Calculated properties

crystal	space group	experimental value	functional	mean atomic volume [A^3/atom]
L10 NiCu	-	-	PET-OMat-S (machine-learned potential)	11.2
orthorhombic Nb2CN	Imm2, orthorhombic	-	DFT-r2SCAN	11.2
cubic vanadium	Im-3m, cubic	volume 13.83 Å³/atom (298 K, diffraction)	EAM (force field)	13.9
orthorhombic TiSnO4	Pmmm, orthorhombic	-	rigid-ion Morse (force field)	11.2
rock-salt lead(II) selenide	Fm-3m, cubic	volume 28.45 Å³/atom (120 K, diffraction)	DFT-PBE	30.0
InAl3P4	I-42m	-	DFT-PBE	22.3
rhombohedral Zn2SeTe	R3m, rhombohedral	-	DFT-PBE	26.5
rhombohedral Zn4CdS4Te	R3m, rhombohedral	-	DFT-PBE	23.1
hexagonal Pb3Mg	P-6m2, hexagonal	-	EAM (force field)	28.3
rhombohedral GdNaSSe	R3m, rhombohedral	-	DFT-PBEsol	24.0
trigonal Al3PAs2	P3m1, trigonal	-	DFT-r2SCAN	22.1
tetragonal Ni2CaGe2	I4/mmm, tetragonal	-	DFT-PBEsol	16.1
cristobalite-like GeSe2	I-42d	-	DFT-PBEsol	26.7
Pt2Mo-type MoNi2	Immm	-	SevenNet-l3i5 (machine-learned potential)	12.4
tetragonal Si2GeC	P-4m2, tetragonal	-	DFT-PBEsol	15.0
GeSiO4	C2221	-	MACE-MPA-0 (machine-learned potential)	15.7
monoclinic NiPd2PtGe4	Pm, monoclinic	-	DFT-PBEsol	15.3
trigonal GaAl4InAs6	P3m1, trigonal	-	GFN1-xTB (tight binding)	22.7
tetragonal NiRuHf2	P4/mmm, tetragonal	-	PET-OMat-S (machine-learned potential)	16.6
HfNbZr2Ti2N6	Amm2	-	DFT-r2SCAN	11.0
trigonal Al2NP	P3m1, trigonal	-	DFT-PBEsol	15.0
hexagonal Ti2Zr	P-6m2, hexagonal	-	SevenNet-l3i5 (machine-learned potential)	19.4
orthorhombic AlGa2Sb3	Imm2, orthorhombic	-	CHGNet 0.3.0 (machine-learned potential)	29.8
trigonal In2CO	P3m1, trigonal	-	DFT-PBEsol	16.3
beta-quartz silicon dioxide	-	volume 13.23 Å³/atom (diffraction)	rigid-ion Morse (force field)	13.8
Sc3GaAl4N8	R-3m	-	DFT-PBE	9.8
tetragonal ZnPbO2	P4mm, tetragonal	-	rVV10	16.6
monoclinic NbTaLiNaO6	C2, monoclinic	-	MACE-MPA-0+D3(BJ) (machine-learned potential)	13.0
monoclinic nickel trialuminide	C2/m, monoclinic	-	DFT-PBEsol	13.9
NaLiNb2O6	R3	-	PBEsol+D3(BJ)-ATM	11.6
monoclinic Cd2Mg2S2TeSe	Pm, monoclinic	-	PET-MAD-S 1.6+D3(BJ) (machine-learned potential)	26.7
monoclinic Al3PtNiRu	C2/m, monoclinic	-	PET-OMat-S (machine-learned potential)	13.4